[PET-OMAD-S (machine-learned potential)] Ag4CaPd2 (I4/mmm, no. 139): elastic tensor component C44 = 27.92 GPa, polycrystalline Poisson's ratio ν (Hill average) = 0.357, longitudinal wave velocity of the polycrystalline aggregate = 4.069 km/s, transverse elastic wave velocity in the polycrystal = 1.921 km/s, Debye temperature Θ_D from the average sound velocity = 245.8 K
[HSE] vanadium diantimonide (VSb2) (I4/mcm, no. 140), biaxially strained by -3% in the (110) plane: volume = 18.7 Å³ per atom [measured: unstrained VSb2 (I4/mcm): volume = 20.18 Å³/atom (293 K, diffraction)]